Computed values

With r²SCAN+rVV10, we obtain for LaPt4Ga6 (space group P-6m2) a formation energy of -0.84 eV/atom. Calculations on the (1 1 0) surface plane of Zr3Si (space group P4_2/n) with the study of adsorption in HSE06+D4 (starting from r²SCAN's structures) yield a HSE06+D4 adsorption energy of hydrogen of -1.25 eV, a HSE06+D4 adsorption energy of nitrogen of -3.15 eV and a HSE06-D4 adsorption energy of H relative to that of N of 1.91 eV. In the lab, CuAlS2 (I-42d) shows a bulk modulus of 94 GPa (chalcopyrite). With r²SCAN+rVV10, we obtain for chalcopyrite copper aluminum sulfide (space group I-42d) a bulk modulus B0 of 91 GPa. Calculations on Pt4AlSi3 (space group Pm) with DFT (r2SCAN) yield a magnetic moment of 0.00 μB/atom. With DFT (r2SCAN), we obtain for Hf3TaN2 (space group Cmcm) a volumetric mass density of 13.91 g/cm3, a decomposition energy (negative if stable) of 102 meV per atom, a cohesive energy Ec of 7.34 eV/atom and a D(EF) of 0.34 per eV per atom. Calculations on Ta2Te (space group P4/nmm) with DFT (r2SCAN) yield an average volume per atom of 22.2 Å³ per atom. Calculations on the (0 1 1) surface plane of orthorhombic iridium monosilicide with RPBE (remark: on (011), with the saddle 0.10 eV below the gas) yield an activation barrier Ea for dissociating gaseous H2O on the surface, calculated with the RPBE functional of 0.00 eV. Experiment gives GeO2 (P42/mnm) a bulk modulus of 265 GPa (rutile type, K' fixed at 4, high-pressure X-ray diffraction). With r²SCAN+rVV10, we obtain for tetragonal germania a bulk modulus B0 of 259 GPa. Calculations on ZrNi4Sn (space group F-43m) (nonmagnetic calculation) with DFT (r2SCAN) yield an average volume per atom of 13.5 Å³ per atom. With r²SCANh, we obtain for Cu24Ta7NbSe32 (space group P-43m) a theoretical Eg (with SOC) of 2.31 eV, a volumetric mass density of 6.11 g/cm3 and a decomposition energy (negative if stable) of -1 meV per atom. Calculations on Bi4Cu4Se9 (space group Pnma) with r²SCAN+rVV10 yield a magnetic moment of 0.00 μB/atom. With DFT (r2SCAN), we obtain for the (100) surface of La7MnTa8O8N16 (space group P1) (remark: may be polar) an E_surf of 1.45 J m-2. Calculations on HfVGa (space group I4/mmm) with DFT-PBEsol yield a G of 72 GPa and a Young's modulus E of 187 GPa. In the lab, WS2 (P63/mmc) shows a volume of 17.68 Å³/atom (diffraction). With r²SCAN+rVV10, we obtain for 2H-tungsten disulphide (space group P6_3/mmc) an average volume per atom of 18.1 Å³ per atom. With DFT (r2SCAN), we obtain for η-Hf3N2 (space group R-3m) (face: (1 1 0), rich: N) a minimum surface energy among (110) terminations at the N-rich end of the chemical potential range of 2.58 J m-2 and a work function of the most stable (110) termination in the N-rich limit of 3.20 eV. Calculations on Ti3C2 (space group P-3m1) with DFT (r2SCAN) yield a bulk modulus B0 of 166 GPa.